Calculated properties

According to HSE06@PBE, MgZnO2 (space group P-6m2) has a computed smallest direct gap of 3.858 eV. Experiment gives MgZnO2 (alloy, P63mc) a band gap of 4.5 eV (film).